[r2SCAN] CuAuSb in F-43m, constrained to the AuSnSb lattice: density of electronic states g(E) within roughly 0.2 eV on either side of the Fermi level = 0.433 states/eV per atom, Fermi velocity averaged over the Fermi surface = 7.768 10⁵ m/s
[CAM-B3LYP] Hg6S2Te3Se in P1 (remark: doubtful: it includes the strain energy of another functional's geometry): energy of mixing ΔE_mix (reference states: Hg3SSe2 and Hg3STe2, both in space group Cmc21) = -13.44 meV atom⁻¹
[TASK] AlTe in R3m, P = 6 GPa: calculated band gap Eg = 0.95 eV
[HSE06] KSeAsS in Cc: hole conductivity effective mass (directional harmonic mean) = 1.389 m0, VRH shear modulus G = 3.85 GPa, Young's modulus E in the Hill approximation = 10.31 GPa, Hill-averaged Poisson ratio = 0.340, polycrystalline longitudinal sound velocity = 2.373 km/s, aggregate shear-wave velocity VS = 1.169 km/s
[HSE03+SOC] Ta2NbSb in P42/mmc: calculated band gap Eg = 0.00 eV
[r²SCAN+rVV10] CuNiIrBa in R3m, (0001)-plane biaxial strain: +1.6%, cell clamped out of plane: density of electronic states g(E) within roughly 0.2 eV on either side of the Fermi level = 0.567 states/eV per atom, Fermi velocity averaged over the Fermi surface = 2.866 10⁵ m/s, E(ε) − E(0) = 10.14 meV atom⁻¹, average of the two in-plane principal stresses (tension taken as positive) = 4.722 GPa
[PET-MAD-S 1.6 (machine-learned potential)] Be3CdSe2Te2 in R3m (remark: without LO-TO splitting): top zone-centre optical mode = 543 cm⁻¹
[SevenNet-l3i5 (machine-learned potential)] Bi2CuF8 in C2/m: lowest optical-branch frequency at the BZ center (negative for an imaginary mode) = 62.19 cm⁻¹
[r2SCAN] Ga2AlAsSb2 in P3m1: enthalpy of formation = -0.28 eV/atom
[r2SCAN] Mo2Ta in P4/mmm: density of electronic states g(E) within roughly 0.2 eV on either side of the Fermi level = 0.439 states/eV per atom, orientationally averaged unscreened plasma frequency = 7.046 eV, free-carrier plasma energy in the ab plane = 7.157 eV, c-axis Drude plasma frequency = 6.819 eV, orientation-averaged ρλ product = 8.749 10⁻¹⁶ Ω m², ab-plane ρ × λ = 8.655 10⁻¹⁶ Ω m²
[r2SCAN] AuSn2 in Pnnm: V/N = 25.3 Å3/atom; vs experiment: AuSn2 (Pbca): volume = 23.72 Å³/atom (diffraction)
[BLYP] Cu3InO2 in R-3m, P = 10 GPa: density of electronic states g(E) within roughly 0.2 eV on either side of the Fermi level = 0.117 states/eV per atom
[HSE06] Au2SrGeS2Se2 in C2: calculated band gap Eg = 1.95 eV
[r²SCAN+D3(BJ)+SOC] ordered Ta0.375Nb0.625 in P4/mmm: V/N = 17.7 Å3/atom
[HSE06] Sc4B2SbTe in P-6m2: density of electronic states g(E) within roughly 0.2 eV on either side of the Fermi level = 0.547 states/eV per atom
[vdW-DF3-opt2] Mo2VTiN2 in Imm2: enthalpy of formation = -0.86 eV/atom
[r2SCAN] ZnSrO2 in R-3m: hole conductivity effective mass (directional harmonic mean) = 1.381 m0
[WC] Al2AgLiSe4 in I-42m: conduction-band effective mass = 0.21 m0
[r2SCAN] CdCN2 in I-42d, (100)-plane biaxial strain: +1.5%, cell clamped out of plane (remark: without LO-TO splitting): top zone-centre optical mode = 2055 cm⁻¹
[optPBE-vdW] Au2MgO4 in I41/a: enthalpy of formation = -1.04 eV/atom
[WC] Pd2Ti in Fmmm: density of electronic states g(E) within roughly 0.4 eV on either side of the Fermi level = 0.647 states/eV per atom
[BLYP] MnCs2Cl4Br2 in I4/mmm: V/N = 33.3 Å3/atom
[PBEsol] RhLiSe2 in P-3m1 (remark: doubtful): conduction-band effective mass = 0.25 m0
[r2SCAN] LaIrGe2Sn in I4mm: lowest optical-branch frequency at the BZ center (negative for an imaginary mode) = 75.17 cm⁻¹